{"compound": "chalcopyrite CuGaSe2", "space_group": "I-42d, tetragonal", "method": "r2SCAN meta-GGA", "lowest ω_opt(Γ) (< 0 if imaginary) [cm^-1]": 65.48}
{"compound": "MoSi", "space_group": "P4/nmm, tetragonal", "method": "HSE06 hybrid DFT", "lowest ω_opt(Γ) (< 0 if imaginary) [cm^-1]": 231.5}
{"compound": "Ba2ZrSnO6", "space_group": "Fm-3m", "method": "r2SCAN meta-GGA", "remark": "doubtful: two programs disagree under PBEsol", "lowest ω_opt(Γ) (< 0 if imaginary) [cm^-1]": 82.17}
{"compound": "YGaO3", "space_group": "R-3c", "system": "on the lattice of LaGaO3", "method": "r2SCAN meta-GGA", "lowest ω_opt(Γ) (< 0 if imaginary) [cm^-1]": -139.8, "average ε∞": 4.333, "long-wavelength refractive index n∞ averaged over polarisation directions": 2.082, "signed birefringence (nε − nω)": -0.074}
{"compound": "CsSbO2", "space_group": "C2/c, monoclinic", "method": "DFT (PBEsol)", "lowest ω_opt(Γ) (< 0 if imaginary) [cm^-1]": 38.21, "average κL at 300 K [W m-1 K-1]": 1.147, "mean κ_lat of the monoisotopic crystal at T = 300 K [W m-1 K-1]": 1.148}
{"compound": "Ta2Al", "space_group": "P-62m", "method": "r2SCAN meta-GGA", "lowest ω_opt(Γ) (< 0 if imaginary) [cm^-1]": -79.53}
{"compound": "BaCaNb2O6", "space_group": "Fm-3m, cubic", "system": "P = 7.5 GPa", "method": "HSE06 hybrid DFT", "lowest ω_opt(Γ) (< 0 if imaginary) [cm^-1]": -109.0}
{"compound": "FeZnSn2O6", "space_group": "R3", "method": "r2SCAN meta-GGA", "remark": "doubtful: the run may have ended in a false, metastable or unconverged electronic or spin state", "lowest ω_opt(Γ) (< 0 if imaginary) [cm^-1]": -842.7}
{"compound": "ordered PbSe0.8Te0.2", "space_group": "R-3m, rhombohedral", "system": "+2% (0001) biaxial strain, out-of-plane dimension fixed", "method": "DFT (PBEsol)", "lowest ω_opt(Γ) (< 0 if imaginary) [cm^-1]": 15.81}
{"compound": "SrHOI", "space_group": "P63mc", "system": "-3% biaxial strain in the (0001) plane", "method": "DFT (PBEsol)", "lowest ω_opt(Γ) (< 0 if imaginary) [cm^-1]": 28.73, "average ε∞": 3.746, "long-wavelength refractive index n∞ averaged over polarisation directions": 1.935, "signed birefringence (nε − nω)": -0.029}
{"compound": "Cs3SeO4F", "space_group": "P-43m", "system": "on the lattice of Cs3TeO4F", "method": "r2SCAN meta-GGA", "lowest ω_opt(Γ) (< 0 if imaginary) [cm^-1]": 25.55}
{"compound": "AgInTe2", "space_group": "I-42d, tetragonal", "system": "uniaxial ε_[110] = +2.25%, ε⊥ = 0", "method": "PET-MAD-S 1.6 (machine-learned potential)", "lowest ω_opt(Γ) (< 0 if imaginary) [cm^-1]": 30.72}
{"compound": "CsRbLu2O4", "space_group": "P-6m2, hexagonal", "method": "MACE-MPA-0 (machine-learned potential)", "lowest ω_opt(Γ) (< 0 if imaginary) [cm^-1]": 38.86}
{"compound": "AsSeBr", "space_group": "P21/m, monoclinic", "system": "cell parameters taken from AsSeCl", "method": "rVV10", "lowest ω_opt(Γ) (< 0 if imaginary) [cm^-1]": 69.88}
{"compound": "PdCuZn4", "space_group": "C2/m, monoclinic", "method": "PET-OMat-S (machine-learned potential)", "lowest ω_opt(Γ) (< 0 if imaginary) [cm^-1]": 60.72}
{"compound": "InGa3PAs3", "space_group": "R3m, rhombohedral", "method": "GAM", "lowest ω_opt(Γ) (< 0 if imaginary) [cm^-1]": 38.54}
{"compound": "Ruddlesden–Popper Sr3Ti2O7", "space_group": "I4/mmm, tetragonal", "system": "biaxial ε∥ = +1.6%, (001) plane", "method": "r²SCAN+D3(BJ)-ATM", "lowest ω_opt(Γ) (< 0 if imaginary) [cm^-1]": -87.06, "average ε∞": 4.890, "long-wavelength refractive index n∞ averaged over polarisation directions": 2.211, "signed birefringence (nε − nω)": -0.028, "experiment": "unstrained Sr3Ti2O7 (I4/mmm): electronic permittivity = 4.7 (powder, infrared reflectivity fit)"}
{"compound": "Ta2CrMn2V", "space_group": "C2/m", "method": "DFT (PBEsol)", "lowest ω_opt(Γ) (< 0 if imaginary) [cm^-1]": 143.4}
{"compound": "Si2CGe", "space_group": "R3m, rhombohedral", "method": "PET-OMAD-S (machine-learned potential)", "lowest ω_opt(Γ) (< 0 if imaginary) [cm^-1]": -52.83}
{"compound": "Au6AgPd", "space_group": "Cmmm, orthorhombic", "method": "r2SCAN meta-GGA", "lowest ω_opt(Γ) (< 0 if imaginary) [cm^-1]": 57.17}
{"compound": "NbZn2", "space_group": "Immm, orthorhombic", "system": "cell parameters taken from NbPd2", "method": "DFT (PBEsol)", "lowest ω_opt(Γ) (< 0 if imaginary) [cm^-1]": 106.5}
{"compound": "LiLuNiSn", "space_group": "F-43m, cubic", "method": "HSE06 hybrid DFT", "lowest ω_opt(Γ) (< 0 if imaginary) [cm^-1]": 147.0}
{"compound": "Cu2SiS3", "space_group": "Cmc21, orthorhombic", "method": "DFT (PBEsol)", "lowest ω_opt(Γ) (< 0 if imaginary) [cm^-1]": 67.45}
{"compound": "Y2ScInN4", "space_group": "P4/mmm, tetragonal", "system": "biaxial ε∥ = -1.5%, (001) plane", "method": "BEEF-vdW", "lowest ω_opt(Γ) (< 0 if imaginary) [cm^-1]": -211.7}